Computed values

With HSE06, we obtain for neutral v_{Ni} in strontium molybdenum nickel phosphide (SrMoNiP2) (space group I-4m2) (relative to the pure elements, supercell of 25 atoms) (remark: doubtful: it includes the strain energy of another functional's geometry) a ΔE_f of 1.9 eV.
With PET-OMat-S (machine-learned potential), we obtain for Co8Ga (space group I4/mmm) (remark: without LO-TO splitting) a top zone-centre optical mode of 263 1/cm.
With Hartree-Fock+SOC, we obtain for wolframite-type gallium orthotantalate a G_VRH of 115.2 GPa, a VRH Young's modulus of 300.0 GPa and a VRH Poisson's ratio of 0.302.
Calculations on the (10-10) surface of LiInSe2 (space group R-3m) (7.9 Å film) with HSE06 yield a vacuum work function of 5.3 eV.
In experiments on Mo6CdS8 (R-3), a = 9.437, c = 10.729 Å (Chevrel phase, rhombohedral, hexagonal axes). With r2SCAN, we obtain for molybdenum cadmium sulfide (Mo6CdS8) (space group R-3) a unit cell dimension a of 9.424 Å and a lattice constant c of 10.83 Å.
Calculations on F_{O} (next to 2 Cd, 1 Ga and 1 In) in cadmium indium gallium oxide (CdInGaO4) (space group Cm) (1/16 substitution) with HSE06 yield a theoretical max. energy gap near E_F of 1.506 eV and a theoretical energy gap between occupied and unoccupied states of 0.000 eV.
With HSE06+D3(BJ), we obtain for a freestanding sheet of TaBSe (space group R-3m) (2-layer-thick film) a vacuum work function of 4.8 eV.
With TM, we obtain for S substituting for O (2-fold site) in NiZnGeO4 (space group Cmcm) (1 in 16) (remark: not the ground state) a theoretical max. energy gap near E_F of 1.075 eV and a theoretical energy gap between occupied and unoccupied states of 1.075 eV.
Calculations on hafnium tungsten iridium oxide (Hf2WIrO8) (space group Cmm2) with PBEsol yield a Debye temperature from elastic constants of 446.5 K.
With PBEsol, we obtain for the (010) surface of MgHg2SeTe2 (space group Cm) (d_slab = 9.0 Å) an ionization potential of 5.4 eV.
Calculations on the (100) surface of cesium gadolinium telluride (CsGdTe4) (space group P4/nbm) (d_slab = 10.2 Å) with r2SCAN yield a specific surface energy of 0.4 J/m2.
Calculations on neutral Li_{i} in yttrium cobalt iodide (Y6CoI10) (space group P-1) (34 atoms/cell) with r2SCAN yield a theoretical max. energy gap near E_F of 0.533 eV and a theoretical energy gap between occupied and unoccupied states of 0.229 eV.
Calculations on Te_{S} (site 2 of 2) in Sn2S3Se (space group C2) (1/18 substitution) with r²SCAN0 yield a theoretical max. energy gap near E_F of 3.337 eV and a theoretical energy gap between occupied and unoccupied states of 3.337 eV.
Experimentally, AgAlO2 (Pna21) has a band gap of 2.83 eV. With DD-r²SCANH, we obtain for AgAlO2 (space group Pna21) a theoretical max. energy gap near E_F of 3.537 eV and a theoretical energy gap between occupied and unoccupied states of 3.537 eV.
Calculations on Nb_{Mo} in D019 MoIr3 (16.7% Nb doping) with LAK yield a DOS within ~0.4 eV of E_F of 0.543 states/eV per atom.
Calculations on MgPbSSe (space group P2/m) with WC (remark: doubtful: it includes the strain energy of another functional's geometry) yield a formation energy of -0.9 eV atom⁻¹.